When monoclinic Na2ZnPtO4 (P2/c) is calculated with r2SCAN meta-GGA, the density is 7.02 g/cm³, the energy above competing phases is -3 meV/atom and the cohesive energy is 4.00 eV/atom.

When orthorhombic NaCuZrSe3 (Pnma) is calculated with r2SCAN meta-GGA, the shear modulus is 18 GPa and the Young's modulus is 46 GPa.

When trigonal Y2Rh3In (P-3m1) is calculated with r2SCAN meta-GGA, the resistivity at 300 K of a square wire 8 nm wide in r2SCAN, with any correction for spin-orbit coupling is 53.4 μΩ cm, the Drude lifetime of the electrons at 300 K in r2SCAN, with any correction for spin-orbit coupling is 29.8 fs, the phonon-limited resistivity at 77 K by Ziman's formula in r2SCAN, with any correction for spin-orbit coupling is 3.44 μΩ cm, the plasma energy in r2SCAN, with any correction for spin-orbit coupling is 2.96 eV, the rise of the phonon-limited resistivity with temperature at 300 K is 0.351 % per K and the ratio of the highest to the lowest resistivity by direction in r2SCAN, with any correction for spin-orbit coupling is 1.00.

When orthorhombic holmium aluminate (1 0 0) (Pnma) is calculated with r2SCAN meta-GGA, the surface energy is 1.8 J/m2.

When NbMo4 (R-3m) is calculated with r2SCAN meta-GGA, the bulk modulus is 253 GPa.

When CuPt-ordered InSb0.5As0.5 (01-18) is calculated with r2SCAN+rVV10, the surface energy is 0.6 J/m2.

We ran HSE06 hybrid DFT on tetragonal ordered AlSb0.5P0.5 (I-42d) and found that its theoretical least direct gap is 1.81 eV.

When tetragonal Ca2BiF (P4/nmm) is calculated with the Bethe-Salpeter equation for an X-ray absorption spectrum (on r2SCAN's bands), the cross-section at the first peak of the F K edge by the Bethe-Salpeter equation is 1.52 Mb.

As measured, BiFeO3 (R3c) has a volume of 12.47 Å³/atom (295 K, diffraction). When rhombohedral bismuth ferrite (R3c) is calculated with r2SCANh, the volume is 12 Å³/atom.

We ran r2SCAN meta-GGA on tetragonal Ag5B3 (I4/mcm) and found that its root-mean-square Fermi velocity is 5.72 10⁵ m/s, its plasma frequency along a is 3.57 eV, its plasma frequency along b is 3.57 eV and its plasma frequency along c is 2.77 eV.

We ran r2SCAN, intrinsic part, bands filled at 300 K on PdAu2Ga3 (P-3m1) and found that its spin Hall conductivity in r2SCAN is 570 ħ/e S/cm and its spin Hall conductivity in r2SCAN with the spin along its own flow is 26 ħ/e S/cm.

When trigonal GaSiO3 (P-31m) (wavelength: 248) is calculated with HSE06 hybrid DFT, the refractive index at 248 nm on HSE06's bands is 1.93 and the birefringence at 248 nm on HSE06's bands is 0.096.

We ran r2SCAN+rVV10 on Ca2(CN2)F2 (P-3m1) and found that its formation energy is -2.4 eV/atom.

We ran r2SCAN meta-GGA on tetragonal La2InO2 (I4/mmm) and found that its shear modulus is 31 GPa and its Young's modulus is 79 GPa.

In experiments on Fe3Ge (P63/mmc), the ordered moment is 2 μB (hexagonal kagome, Mn3Sn type, for Fe) and the saturation moment per atom is 1.43 μB (Ni3Sn type). We ran r2SCAN meta-GGA on D019 Fe3Ge (P6_3/mmc) and found that its largest atomic moment is 2.66 μB, its magnetisation is 1.82 T, its size of the spin polarisation at Fermi level is 25 % and its lead of parallel spins over the best other order is 66 meV per magnetic atom.

When cubic In3VO6 (Ia-3) is calculated with r2SCAN meta-GGA, the density is 6.57 g/cm³, the energy above competing phases is 45 meV/atom and the cohesive energy is 4.90 eV/atom.

When triclinic SrLa2Bi2Mg3O12 (P1) is calculated with r2SCANh, of the electrons alone, at long wavelengths, the birefringence is 0.016 and the refractive index is 2.020.

Experimentally, AgGaSe2 (I-42d) has a thermal conductivity of 1.1 W/(m K) (single crystal, in the basal plane) and a thermal conductivity of 1 W/(m K) (single crystal, along c). When chalcopyrite AGSe is calculated with r2SCAN+rVV10, the lattice thermal conductivity along a at 300 K by the Boltzmann equation in r2SCAN is 0.70 W/(m K), the lattice thermal conductivity along b at 300 K by the Boltzmann equation in r2SCAN is 0.70 W/(m K), the lattice thermal conductivity along c at 300 K by the Boltzmann equation in r2SCAN is 0.62 W/(m K), the free path beyond which half of the heat is carried at 300 K by the Boltzmann equation in r2SCAN is 3.9 nm, the mean lattice thermal conductivity with one isotope of each element at 300 K by the Boltzmann equation in r2SCAN is 0.68 W/(m K) and the share of the heat-carrying phonons' scattering that is by four-phonon collisions at 300 K by the Boltzmann equation in r2SCAN is 35.0 %.

When orthorhombic Tc2Fe3Al3 (Immm) is calculated with phonons alone in PBEsol, with the spins held in order, at 300 K, the phonon-limited resistivity at 300 K is 82.16 μΩ cm.

When the (107) surface of BaSr2Zn4 (Immm) is calculated with r2SCAN meta-GGA, the surface energy is 0.5 J/m2.

We ran the RPA on formation and cohesion (on r2SCAN's orbitals) on NaPbF3 (R3c) and found that its formation energy by the RPA is -2.61 eV per atom and its cohesive energy by the RPA is 3.85 eV per atom.

When huntite-type YAB (10-11) is calculated with r2SCAN meta-GGA, the surface energy is 1.0 J/m2.

We ran r2SCAN, of the electrons alone, at long wavelengths on orthorhombic Cs3HgI5 (Pbca) and found that its birefringence is 0.022 and its refractive index is 1.864.

When orthorhombic ZnBeO2 (1 0 0) (Pna2_1) is calculated with r2SCAN meta-GGA, the surface energy is 1.2 J/m2.